Ru5Si3 in Pbam, No. 55
functional: r²SCAN
ΔHf: -0.5 eV atom⁻¹

LaLiO2 in P21/c, No. 14
functional: r²SCAN
K0: 108 GPa

CdTe4Tl2 in I-4, No. 82
functional: r2SCAN+rVV10
K0: 27 GPa

CuLuSe2 in P3m1, No. 156
functional: DD-r2SCANH with spin-orbit coupling
offset of the lowest direct gap above the band gap computed with DD-r²SCANH: 0.38 eV

IrSbTe in P213
functional: a Pourbaix diagram (r2SCAN+rVV10, with tabulated energies of ions and oxides)
peak proportion of atoms other than oxygen and hydrogen passing into solution or the gas phase in the −0.7 to 0.7 V window at pH 7: 67 %
Pilling–Bedworth ratio for the O-containing solids formed at the material's least stable point from −0.7 to 0.7 V at pH 7: 0.0
maximum Pourbaix decomposition energy at pH 7 from −0.7 to 0.7 V: 0.46 eV atom⁻¹

CrF6Sc in P21/c, No. 14
functional: r2SCAN+U
magnetic moment: 0.0 μB/atom

Mg4Ni6PSi in R-3m, No. 166
functional: GGA-PBEsol
αK_T (PBEsol, 300 K): 5.05 MPa/K

As3P2Ta4Ti in P63/mmc, No. 194
functional: r²SCAN
G: 116 GPa
elastic modulus (E): 286 GPa

Mn3O8V2 in Cmce, No. 64
functional: r2SCAN+U
remark: the magnetic order is undecided
magnetic moment: 0.0 μB/atom

Li2ScTl in P4/nmm
functional: r²SCAN
D_calc: 5.41 g/cm^3
energy relative to the most stable decomposition products: 19 meV atom⁻¹
E_coh per atom: 2.58 eV atom⁻¹
total density of states (TDOS) at EF: 0.36 per eV per atom

Ca7Fe2O9 in Imm2, No. 44
functional: r2SCAN+U
volume per atom: 13 A^3/atom

BiBr3O3Y2 in C2/m, No. 12
functional: HSE06
computed direct band gap: 5.10 eV

YNiSi in Pnma
functional: r²SCAN
volume per atom: 17 A^3/atom

RhIn6 in Pmn21
functional: r²SCAN
volume per atom: 24 A^3/atom

Au2LiRbS2 in Cmme, No. 67
functional: HSE06
computed direct band gap: 2.61 eV

Co2NbTa2W in Fmm2, No. 42
functional: r²SCAN
computed VBM–CBM gap: 0.0 eV

Nb3Sn2Ti3 in C2221, No. 20
functional: GGA-PBE
K0: 138 GPa

LiNaO4S in Cc, No. 9
functional: HSE06
volume per atom: 13 A^3/atom
experiment: LiNaO4S (P31c): volume 11.83 Å³/atom (296 K, diffraction)

AsRbZn in P63/mmc, No. 194
functional: GGA-PBE
volume per atom: 29 A^3/atom

CsAgCl2 in Cmcm
functional: r²SCAN
volume per atom: 30 A^3/atom
experiment: volume 29.84 Å³/atom (diffraction)

Heusler compound CrRu2Si
functional: LDA
computed direct band gap: 0.30 eV

Na3S8Tl5 in P422, No. 89
functional: HSE06
computed direct band gap: 2.31 eV

MnCrVSe3 in Cc
functional: r²SCAN
magnetic moment: 0.0 μB/atom

KMo2Cl3F4 in C2
functional: r²SCAN
volume per atom: 20 A^3/atom

AsH2LiO4 in P42cm, No. 101
functional: r2SCAN+rVV10
volume per atom: 11 A^3/atom
experiment: AsH2LiO4 (Pna21): volume 11.31 Å³/atom (diffraction)

SiB2O5 in C2
functional: r2SCAN0
computed direct band gap: 8.94 eV
D_calc: 1.92 g/cm^3
energy relative to the most stable decomposition products: 35 meV atom⁻¹

In3Os in P42/mnm, No. 136
functional: GGA-PBE
ΔHf: 0.0 eV atom⁻¹

CaCoIr in Imma, No. 74
functional: r²SCAN
ΔHf: -0.3 eV atom⁻¹

GdKO2 in R-3m, No. 166
functional: r²SCAN
D_calc: 5.70 g/cm^3
energy relative to the most stable decomposition products: -153 meV atom⁻¹
E_coh per atom: 5.56 eV atom⁻¹
experiment: density 5.73 g/cm³ (α-NaFeO2 type, X-ray density)

MnNiO2 in R-3m, No. 166
functional: r2SCAN+U fit to orders
magnon bandwidth W from a fit to the energies of magnetic configurations: 93 meV
Curie–Weiss temperature ΘCW from exchange parameters fitted to magnetic orderings: -359 K
spin-wave velocity (total-energy mapping): 19.0 km s⁻¹
mean-field Néel temperature T_N from energy mapping: 381 K

LuNi3Sn2 in P-62m, No. 189
functional: r²SCAN
D_calc: 9.67 g/cm^3
energy relative to the most stable decomposition products: 34 meV atom⁻¹
E_coh per atom: 4.53 eV atom⁻¹
total density of states (TDOS) at EF: 0.57 per eV per atom

KNaMo2O6 in Fm-3m
functional: GGA-PBE
D_calc: 4.82 g/cm^3
energy relative to the most stable decomposition products: 35 meV atom⁻¹
E_coh per atom: 5.35 eV atom⁻¹
total density of states (TDOS) at EF: 0.22 per eV per atom